Computed values

At the hybrid DFT (HSE06) level, HgSb2O6 (P-31m) shows a computed E_g^dir of 2.97 eV.

According to r²SCAN+rVV10, NaOH (Cm) has a volume per atom of 9.6 Å3/atom. As measured, NaOH (P21/m) has a volume of 10.98 Å³/atom (diffraction).

At the r²SCAN+U+rVV10 level, Mg4Ni3O8 (I4/mmm, No. 139) shows a density of 4.68 g/cc and an energy relative to competing phases of -10 meV per atom.

According to DFT (r2SCAN), beta-SrCN2 has a B_0 of 62 GPa.

At the DFT-PBE level, GdAuSn (P63mc, No. 186) shows a formation energy per atom of -0.83 eV atom⁻¹.

At the r²SCAN+rVV10 level, Ag3Au5S4 (P1, No. 1) shows a density of 10.09 g/cc, an energy relative to competing phases of 32 meV per atom and an atomization energy per atom of 3.48 eV atom⁻¹.

According to hybrid DFT (HSE06), NaGeO2(OH) (P21, No. 4) has a computed VBM–CBM gap of 5.00 eV.

At the DFT (r2SCAN) level, MgAuAl (P-62m, No. 189) shows a B_0 of 87 GPa.

According to r²SCAN+rVV10, Li2Lu3P4 (R-3m) has a formation energy per atom of -1.37 eV atom⁻¹.

According to DFT (r2SCAN), TaWC2 (P63/mmc, No. 194) has a density of 15.11 g/cc, an atomization energy per atom of 8.03 eV atom⁻¹ and an electronic density of states at the Fermi level N(E_F) of 0.44 per eV per atom.

At the hybrid DFT (HSE06) level, GaAsH2 (P213, No. 198) shows a computed E_g^dir of 4.10 eV.

According to hybrid DFT (HSE06), BaAl2Se2S2 (F222, No. 22) has a volume per atom of 27.6 Å3/atom.

At the r²SCAN+D4 level, MoNCl3 (P-1, No. 2) shows a magnetic moment of 0.00 μB per atom.

According to r²SCAN+rVV10, Pb3O4 (Pbam) has a magnetic moment of 0.00 μB per atom.

At the DFT-PBEsol level, Li2Zn3O4 (P-4m2, No. 115) shows a volume per atom of 10.5 Å3/atom.

According to diffusion Monte Carlo on cohesion (with LDA's fixed nodes), MgBe2P2 (P-3m1, No. 164) has a DMC cohesive energy of 3.54 eV atom⁻¹.

According to DFT (r2SCAN), CsCdI3 (Pm-3m, No. 221) has a computed VBM–CBM gap of 0.18 eV.

At the hybrid DFT (HSE06) level, 2H β-GaSe shows a computed VBM–CBM gap of 1.88 eV. In experiments on it, the band gap is 2.0 eV.

According to PBEsol+DMFT at 600 K with a fixed double counting, paramagnetic, tetragonal CoS (P4/nmm) (double counting: fixed, kelvin: 600) has a gap in the paramagnetic DMFT spectral function of 0.0 eV, a m*/m_band (DMFT) of 1.5, a Sommerfeld coefficient γ per formula unit from DMFT of 9.6 mJ/(mol K²), a largest dynamically screened local magnetic moment along a single axis in the paramagnetic phase (DMFT) of 0.3 μB and a maximum instantaneous local moment along a single axis (DMFT) of 1.51 μB.

At the hybrid DFT (HSE06) level, Mg3PoSe2 (Cc, No. 9) shows a computed VBM–CBM gap of 2.48 eV.

According to DFT-PBE, FeSi-type OsSi (P213, No. 198) has a B_0 of 210 GPa.

According to DFT-PBE, Ta3SiB4 (Pmmm, No. 47) has a volume per atom of 10.7 Å3/atom.

According to DFT (r2SCAN), SrAuSi3 (I4mm, No. 107) has a density of 6.31 g/cc, an atomization energy per atom of 4.22 eV atom⁻¹ and an electronic density of states at the Fermi level N(E_F) of 0.24 per eV per atom.

According to r²SCAN+rVV10, NaNbV2O8 (P21/m, No. 11) has a density of 3.72 g/cc, an energy relative to competing phases of 24 meV per atom and an atomization energy per atom of 6.01 eV atom⁻¹.